| Formula | Space group | System | Functional | Calculated band gap [eV] | measured |
|---|---|---|---|---|---|
| niobium iron antimonide half-Heusler | - | sheared by +2.25% between the [001] and [110] axes | GW (G₀W₀@PBE) | 0.3 | unstrained NbFeSb (F-43m): band gap 0.41 eV (room-temperature FTIR reflectance) |
| w-boron nitride | P63mc | uniaxial strain ∥ [0001]: +1.5% | DFT-PBEsol | 4.9 | unstrained BN (h-BN, P63/mmc): band gap 5.9 eV (approximate) |
| PtNiSi2 | Pmc21 | -0.75% (001) biaxial strain | DFT (r2SCAN) | 0.0 | - |
| delafossite CuRhO2 | R-3m | - | RPBE | 0.7 | optical gap 1.9 eV (roughly, at an unstated temperature, by diffuse reflectance, on a powder) |
| MgBi2TiO6 | R-3 | +1% (0001) biaxial strain | DFT-PBE | 2.5 | - |
| cubic strontium titanium oxide | Pm-3m | - | hybrid DFT (HSE06) | 3.2 | band gap 3.2 eV (cubic perovskite) |
| ordered ZnS0.5Se0.5 | P3m1 | +0.75% (0001) biaxial strain | HSE06@PBE | 2.5 | - |
| TiTa2NbO8 | Immm | - | DFT-PBEsol | 0.0 | - |
| Al2S3 (aluminium sulphide) | Cc | - | GW (G₀W₀@PBE) | 4.3 | Al2S3 (P61): band gap 4.1 eV |
| ScNi3 | Pm-3m | on the lattice of ScPd3 | DFT-PBEsol | 0.0 | - |
| CsTlF2 | P4/mmm | - | HSE06@PBE | 4.2 | - |
| InAlO3 | P63/mmc | -1.5% (0001) biaxial strain | HSE06@PBE | 4.2 | - |
| Ge3SiO8 | C2/m | -1.6% uniaxial strain along [001] | rev-vdW-DF2 | 2.2 | - |
| PbNbAsO6 | P312 | - | DFT-PBE | 1.3 | - |
| SnCuBi4Te8 | - | ultrathin sheet | PBEsol+D3(BJ) | 0.0 | - |
| Sr2HfSnO6 | P4/mmm | - | HSE06@PBE | 4.5 | - |
| V2Al | P42/mnm | -3.6% biaxial strain parallel to (001), zero out-of-plane strain | DFT (r2SCAN) | 0.0 | - |
| HfO2 | P3121 | - | DFT-PBE | 4.6 | HfO2 (phase not stated): band gap 5.6 eV (approximate, gate dielectric) |
| TiTaO4 | P-4m2 | at 8 GPa | DFT (r2SCAN) | 0.0 | - |
| IrPtSi2 | P21/m | +2% biaxial strain parallel to (010), zero out-of-plane strain | revPBE | 0.0 | - |
| CrSi2 (chromium disilicide) | P6422 | -2.25% (0001) biaxial strain | DFT (r2SCAN) | 0.6 | unstrained CrSi2 (P6222): band gap 0.35 eV |
| Ta2O5 (tantalum(V) oxide) | Cmmm | +2% (100) biaxial strain | HSE06@PBE | 4.0 | unstrained Ta2O5 (Amm2): band gap 4.0 eV (powder, diffuse reflectance) |
| ordered GaP0.25As0.75 | R3m | - | GW (G₀W₀@PBE) | 1.6 | GaP0.25As0.75 (alloy, F-43m): band gap 1.72 eV (film, photoluminescence) |
| InAlN2 | P3m1 | - | DFT-PBEsol | 0.6 | Al0.5In0.5N (alloy, wurtzite, P63mc): optical gap 2.56 eV (film, sputtered on sapphire, degenerate n-type 10^20-10^21 cm-3, Burstein-Moss shifted) |